- AgAlMg2 (#194): MS-PBEl calculated band-gap energy 0.00 eV
- GeK2MgS2Se2 (#5): DD-RSH-CAM calculated band-gap energy 4.43 eV
- CaS3Sn (#62): HSE06 calculated band-gap energy 1.54 eV [measured: CaS3Sn (orthorhombic, Pnma): band gap = 1.72 eV (film)]
- AsNbRu (#216), lattice parameters set to NbRuSb values: revPBE0 calculated band-gap energy 1.79 eV
- HfSiTi (#129), +2.4% strain along [110], no Poisson relaxation: r2SCAN+SOC calculated band-gap energy 0.00 eV
- LaPdGaAl (R3m): HSE06 calculated band-gap energy 0.00 eV
- S2Se2Sn5Te (#160), biaxially strained by -1.2% in the (10-10) plane: HSE06 calculated band-gap energy 0.22 eV
- CaRhP (P63/mmc), on the lattice of CaAuP: mTASK calculated band-gap energy 0.00 eV
- indium selenide iodide (#12): GW (G0W0 from r2SCAN) calculated band-gap energy 2.56 eV
- Co2GeMn (#225): OFR2 calculated band-gap energy 0.00 eV [measured: band gap = 0 eV (L21 Heusler, metallic, no gap)]
- wurtzite zinc telluride (#186): HSE06 calculated band-gap energy 2.27 eV [measured: ZnTe (P63mc): band gap = 2.3 eV (nanostructure, micro-photoluminescence of single nanowires at room temperature)]
- AsLuO8PY (#119): HSE06 calculated band-gap energy 6.42 eV
- GaIn2La3 (#164), ε_[11-20] = -1.5%, uniaxial: PBEsol calculated band-gap energy 0.00 eV
- Hf2SSe5Zr (#8), biaxially strained by -2% in the (001) plane: vdW-DF3-opt1 calculated band-gap energy 0.20 eV
- AuZn4Zr (#191): HSE12s+SOC calculated band-gap energy 0.00 eV
- AgGa3P2Se2 (#115): r²SCAN calculated band-gap energy 1.03 eV
- lithium fluoride (#194): WC calculated band-gap energy 7.68 eV [measured: LiF (Fm-3m): band gap = 14.2 eV (bulk)]
- lithium rubidium sulphate (#216), lattice parameters set to CsLiSO4 values: B1WC calculated band-gap energy 6.62 eV
- Al4In2P3Sb3 (#156): sX-LDA calculated band-gap energy 0.63 eV
- Z-phase CrNTa, biaxially strained by +1% in the (100) plane: rev-vdW-DF2 calculated band-gap energy 0.00 eV
- Au3NbSe2Te2 (Cmm2), on the lattice of Ag3NbSe2Te2: HSE06 calculated band-gap energy 1.33 eV
- RbKS (Pnma): PBEsol calculated band-gap energy 2.29 eV
- MgAg3B (P63/mmc), on the lattice of MgRh3B: r²SCAN calculated band-gap energy 0.00 eV
- CCdZr3 (#221), lattice parameters set to Zr3InC values: r2SCAN+rVV10 calculated band-gap energy 0.00 eV
- Sn2STe (Pmn21): DSH calculated band-gap energy 0.72 eV
- antimony tritelluride (#62): r2SCANh calculated band-gap energy 0.96 eV [measured: Sb2Te3 (R-3m): band gap = 0.3 eV (300 K)]
- Sc2Si (#189), lattice parameters set to Ti2Si values: optB88-vdW calculated band-gap energy 0.00 eV
- HfMnN2 (#156): PBEsol calculated band-gap energy 0.00 eV
- AgBSe2 (#9), external pressure of 4 GPa: HSE06 calculated band-gap energy 1.94 eV
- Ca6Se3O2 (C2/m), -0.5% biaxial strain in the (001) plane: evGW@r2SCAN calculated band-gap energy 1.61 eV
- NaAg4Br5 (I4/mmm): GFN1-xTB (tight binding) calculated band-gap energy 1.82 eV
- Al8AsN7 (#216): HSE06 calculated band-gap energy 0.94 eV